Calculated properties

InAl3P2As2 (Pmm2) was studied in r²SCAN, where its hole mass (harmonic mean over directions) equals 0.294 m_e. Within HSE06@PBE, HfSn3S8 (P2/m) (+0.5% biaxial strain in the (001) plane) is found to have a calculated band gap of 0.90 eV. Within r²SCAN, Mg2NiCd2Zn (F222) (-1% uniaxial strain along [100]) is found to have a volume of 17.7 Å³ per atom. Within GGA-PBE, LaH2F (P6/mmm) (-2% uniaxial strain along [11-20]) is found to have an energy relative to the unstrained cell of 2.217 meV/atom and a uniaxial stress, positive in tension of -2.006 GPa. Within r²SCAN, SnHgTiTe4 (R3m) is found to have a magnetic moment of 0.06 μB per atom. Sr2InSbN4 (C2/m) (-0.75% biaxial strain in the (001) plane) was studied in PET-OMat-S (machine-learned potential), where its volume equals 14.7 Å³ per atom. ThRu3Si2 (P6/mmm) (+2% biaxial strain in the (11-20) plane) was studied in PET-OMat-S (machine-learned potential), where its energy relative to the unstrained cell equals 14.30 meV/atom and its mean in-plane stress, positive in tension equals 6.373 GPa. fluorite-type CoSi2 (at 6 GPa) was studied in PET-OMat-S (machine-learned potential), where its volume equals 12.5 Å³ per atom. Experiment gives CoSi2 (Fm-3m) at ambient pressure a volume of 12.87 Å³/atom (diffraction). Pb2SnTiO6 (Fm-3m) (-1.5% biaxial strain in the (001) plane) was studied in r²SCAN0, where its calculated smallest direct gap equals 5.233 eV. Sc5In3N8 (Pmm2) (+1.6% uniaxial strain along [010]) was studied in GGA-PBE, where its electron effective mass equals 0.33 electron masses. Sn2Ge5Si (I-42m) (-2% biaxial strain in the (001) plane) was studied in GFN1-xTB (tight binding), where its energy relative to the unstrained cell equals 5.853 meV/atom and its mean in-plane stress, positive in tension equals -1.817 GPa. Within GGA-PBEsol, Na2PdC2 (P-3m1) (at 2.5 GPa) is found to have a volume of 16.7 Å³ per atom. In3GaP4 (P-43m) was studied in GGA-PBE, where its volume equals 25.0 Å³ per atom. Within GGA-PBE, La2TiInO6 (R-3) is found to have a magnetic moment of 0.10 μB per atom. Within LDA, VIr3 (I4/mmm) is found to have a density of states within about 0.2 eV of the Fermi level of 0.751 states/eV per atom and a mean Fermi velocity of 4.181 10⁵ m/s. TaNbCo4 (P-6m2) was studied in GGA-PBEsol, where its lattice constant a equals 4.696 Å, its lattice constant c equals 7.655 Å, its density equals 11.58 g/cm³ and its mean distance to the nearest neighbour equals 2.471 Å. Within GGA-PBE, LaNiHgSi (Cmmm) (on the lattice of LaNiZnSi) is found to have a mean distance to the nearest neighbour of 2.511 Å and a mean distance from the Hg site to its 4 nearest neighbours of 2.576 Å. A sheet of SnO (+6% biaxial strain in its plane) was studied in r²SCAN, where its calculated smallest direct gap equals 2.623 eV. Within PET-MAD-S 1.6 (machine-learned potential), GeSi5N8 (I-4) (+1.5% biaxial strain in the (100) plane) is found to have a volume of 10.0 Å³ per atom. Within GW (G0W0 from PBE), WSSe (P-3m1) (+1.5% uniaxial strain along [11-20], other dimensions held) is found to have a calculated band gap of 1.13 eV. When WSSe (P3m1) is measured, the optical gap is 1.84 eV (film, 1 layer, photoluminescence band centre). Within RPBE, paraelectric LiNbO3 is found to have an electron effective mass of 0.60 electron masses. Within rev-vdW-DF2, 2H-MoTe2 (P63/mmc) (+1% uniaxial strain along [11-20]) is found to have a volume of 25.8 Å³ per atom. As measured, unstrained MoTe2 (P63/mmc) has a volume of 24.96 Å³/atom (diffraction). Within r²SCAN, Hf2ZrCN2 (C2) (C2 order) (remark: doubtful: it includes the strain energy of another functional's geometry) is found to have a formation energy of -1.77 eV per atom. Within GGA-PBE, Ba3ZnP2Se (P4/mmm) is found to have a volume of 34.6 Å³ per atom. Within GGA-PBE, Au3TaS2Te2 (Cmm2) (-2.4% biaxial strain in the (010) plane) is found to have an electron effective mass of 0.24 electron masses. Within r²SCAN, wolframite-type MnMoO4 is found to have a largest spin moment on one atom of 4.460 μB. MnCoTe2 (Pmma) (-2% biaxial strain in the (001) plane) was studied in GGA-PBEsol, where its magnetic moment equals 0.55 μB per atom. Within PET-OMat-S (machine-learned potential), Ge5HfN8 (Pm) is found to have a lowest optical phonon at the zone centre (negative if imaginary) of 61.34 cm⁻¹. A sheet of SnMoS2Se2 was studied in GGA-PBE (remark: doubtful), where its density of states within about 0.2 eV of the Fermi level equals 0.409 states/eV per atom. MnFe3 (P-6m2) was studied in r²SCAN, where its density of states within about 0.2 eV of the Fermi level equals 1.167 states/eV per atom and its energy relative to the C2/m structure equals -84.58 meV/atom. Zn3S2Te (P3m1) was studied in PET-OMAD-S (machine-learned potential), where its bulk modulus equals 63 GPa. Within GGA-PBEsol, K2SbNbO6 (P4/mmm) (at 10 GPa) is found to have a lattice constant a of 3.920 Å, a lattice constant c of 7.807 Å, a density of 5.384 g/cm³, a mean distance to the nearest neighbour of 2.117 Å, a shortest distance from O to its first shell of neighbours of 1.949 Å and a longest distance from O to its first shell of neighbours of 1.960 Å.